Calculated properties

1. LaTaO4 [P2/c]: vdW-DF-C09 calculated minimum direct band gap 4.103 eV
2. Zn2AsBr [R3m], (11-20) surface, 4.1 Å film: HSE06 hybrid DFT calculated minimum direct band gap 3.622 eV
3. In₂SbI [P6₃mc], 2D form, layer count 2: HSE06@PBE calculated minimum direct band gap 1.304 eV
4. Ga2Al3Sb5 [Imm2], (100) surface, 8.7 Å film: SCAN calculated minimum direct band gap 0.870 eV
5. Bi2O2Te, (101) film, about 8 Å thick (on the ordered crystal's own axes), with Sb for the outermost Bi: HSEsol calculated minimum direct band gap 1.611 eV
6. SiTe₂(110) surface [I4̄2d], 11.1 Å thick layer: DFT (PBEsol) calculated minimum direct band gap 0.974 eV
7. MgS(101̄0) surface [P6₃mc], 10.4 Å thick layer: r2SCAN meta-GGA calculated minimum direct band gap 3.152 eV
8. InGaSe2 [Cm], sheet, 2 layers: PBE+D3 calculated minimum direct band gap 1.274 eV
9. wurtzite AlP(101̄0) surface [P6₃mc], 13.4 Å thick layer: DFT-LDA calculated minimum direct band gap 1.804 eV; vs measured: bulk AlP (zincblende, F-43m): smallest direct gap 3.63 eV (at zone centre, extrapolated to 0 K)
10. La₄N₂Se₃ [Pnnm]: HSEsol calculated minimum direct band gap 2.109 eV
11. SiGe(100) surface [Pmma], 5.9-Å-thick slab passivated with hydrogen: HSE06@PBE calculated minimum direct band gap 2.189 eV
12. CuI [P3m1], sheet, 2 layers: PBE+D3(BJ) calculated minimum direct band gap 1.823 eV; vs measured: bulk CuI (zincblende, F-43m): band gap 3.1 eV
13. SnGeS2Se2 [Pm], sheet, 3 layers: PBE0@PBE calculated minimum direct band gap 1.470 eV
14. corundum-type Ga₂O₃(0001) surface, 9.0 Å thick layer: PBE0@PBE calculated minimum direct band gap 5.429 eV; vs measured: bulk Ga2O3 (α (corundum), R-3c): smallest direct gap 5.3 eV
15. YTlBr₄(010) surface [Cmmm], 10.5 Å thick layer: HSE06@PBE calculated minimum direct band gap 4.559 eV
16. KAg3Se2 [C2/m], (100) surface, 7.5 Å film: DFT (PBE) calculated minimum direct band gap 0.550 eV
17. hexagonal-diamond Ge(101̄0) surface [P6₃/mmc], 6.9-Å-thick slab passivated with hydrogen: HSE06 hybrid DFT calculated minimum direct band gap 1.693 eV
18. Ga₃Sc₂AlN₆ [P31m]: DFT (PBEsol) calculated minimum direct band gap 2.482 eV
19. Ga₃Al₂P₅ [R3m]: DFT (PBE) calculated minimum direct band gap 1.732 eV
20. GaAl₅N₆, film, in (101̄0) orientation,, thickness ≈ 9 Å, indexed as {11-20} in the underlying hexagonal cell, Sc substituted for the outermost Al: DFT-LDA calculated minimum direct band gap 2.130 eV
21. CdZnTe₂ [Pmn2₁]: PBE0@PBE calculated minimum direct band gap 2.348 eV
22. rutile TiO2 [P42/mnm]: PBE0+D3(BJ)-ATM calculated minimum direct band gap 4.144 eV; vs measured: smallest direct gap 3.2 eV (rutile)
23. Ge₄Si(001) surface [C2/m], 8.5-Å-thick slab passivated with hydrogen: HSE06@PBE calculated minimum direct band gap 2.178 eV; vs measured: Si0.2Ge0.8 (hexagonal (lonsdaleite, 2H) random alloy, P63/mmc): band gap 0.57 eV (nanostructure, 4 K, photoluminescence)
24. Rh2S3 [R-3c], (0001) surface, 10.6 Å film: HSEsol calculated minimum direct band gap 1.206 eV; vs measured: bulk Rh2S3 (Pbcn): band gap 0.8 eV (300 K, thermal activation)